First-principles data

PBEsol run on tetragonal Ti5Co11 (P4mm) finished: mean atomic volume = 11.5 A^3/atom
PBEsol run on SrGeCO (P3m1) finished: mean atomic volume = 18.6 A^3/atom
optB88-vdW run on orthorhombic AlInAu2Sb4 (P222) finished: mean atomic volume = 25.5 A^3/atom
SevenNet-0 (machine-learned potential) run on monoclinic In2GeSiO7 (Cm) finished: mean atomic volume = 12.9 A^3/atom
PBEsol run on trigonal Ge5Si (P-3m1) finished: mean atomic volume = 22.4 A^3/atom
PET-OMat-S (machine-learned potential) run on SrZrO3 (P4mm) finished: mean atomic volume = 14.6 A^3/atom; vs expt.: SrZrO3 (Pnma): volume 13.79 Å³/atom (diffraction)
PBE run on RuCu4Al7 (Pmmm) finished: mean atomic volume = 16.2 A^3/atom
GFN1-xTB (tight binding) run on monoclinic Ga3AlAs3Bi (Pm) finished: mean atomic volume = 26.8 A^3/atom
LDA run on orthorhombic BeCdSeS (Pmm2) finished: mean atomic volume = 19.9 A^3/atom
SevenNet-l3i5 (machine-learned potential) run on dyscrasite (Ag3Sb) (Pmm2), [100] axis strained uniaxially by +1.6% (remark: doubtful: it relaxed to a cell whose proportions differ from the given one's by over 8%) finished: mean atomic volume = 20.4 A^3/atom; vs expt.: unstrained Ag3Sb (Pmm2): volume 18.93 Å³/atom (diffraction)
MACE-MPA-0 (machine-learned potential) run on RuIr2Co (C2/m), -0.8% biaxial strain in the (001) plane finished: mean atomic volume = 13.5 A^3/atom
LDA run on D022 TaAl3, [110] axis strained uniaxially by +1% finished: mean atomic volume = 15.2 A^3/atom; vs expt.: unstrained TaAl3 (I4/mmm): volume 15.75 Å³/atom (293 K, diffraction)